DFT results

LaInAs2 (P3m1) / r²SCAN+rVV10 / computed smallest valence-to-conduction band separation at the same k-point: 0.62 eV
Sc₃Zr₆Ga₂Ge₆Te (P4̄m2) / r²SCAN+rVV10 / volume: 19.5 A^3/atom
CoOsP (Pnma) / r²SCAN / crystallographic density D_x: 13.21 g/cm^3 / energy above the convex hull of competing phases: 201 meV atom⁻¹ / cohesive energy of the solid: 5.59 eV per atom / N(E_F): 0.53 per eV per atom
ScI₄(001) (P1̄) / HSE06, as a correction to r²SCAN+rVV10 / ionization energy of the lowest-energy surface (HSE06): 6.80 eV / electron affinity χ calculated with HSE06: 4.65 eV
Sn4Os3O14 (Cmmm) / r²SCAN / volume: 11.5 A^3/atom
TlCu₄Au₃O₁₂(110) (Im3̄) / r²SCAN (remark: may be polar) / surface energy σ: 1.12 J/m²
Ni5GeB2 (I4/mcm) / r²SCAN / elastic shear modulus: 47 GPa / elastic modulus: 132 GPa
LiBO₂ (P3₁21) / r²SCAN / computed E_gap: 8.38 eV [observed: LiBO2 (P21/c): optical gap = 7.56 eV (vacuum-UV transmission cutoff)]
LiPtRhO₄ (P2₁/m) / a fit to the RPA's screening (on r²SCAN's bands) / inverse screening length μ: 1.38 Å⁻¹
chalcopyrite BeSnP₂(110), slab: large / the study of adsorption in HSE06 (starting from r²SCAN+rVV10's structures) / adsorption energy E_ads of CO calculated with the HSE06 hybrid functional: -0.58 eV
Bi₄Sb₃Te(101̄) (Pm) / RPBE / surface energy σ: 0.15 J/m²
KBaZrTaO₆ (P4/nmm) / r²SCAN / volume: 13.8 A^3/atom
ZnGa₂TiN₄ (Pmn2₁) / HSE06 / volume: 11.7 A^3/atom
Mg₂Zr₂N (P3̄m1) / r²SCAN / crystallographic density D_x: 4.27 g/cm^3 / energy above the convex hull of competing phases: 26 meV atom⁻¹ / cohesive energy of the solid: 4.72 eV per atom / N(E_F): 0.47 per eV per atom
InAs₂O₆ (P2₁/c) / HSE06 / computed smallest valence-to-conduction band separation at the same k-point: 4.03 eV / computed fundamental gap including spin–orbit effects: 4.03 eV / crystallographic density D_x: 4.49 g/cm^3 / energy above the convex hull of competing phases: -20 meV atom⁻¹
ZrSnS₃ (Pnma) / r²SCAN+rVV10 / volume: 24.0 A^3/atom [observed: volume = 23.63 Å³/atom (295 K, diffraction)]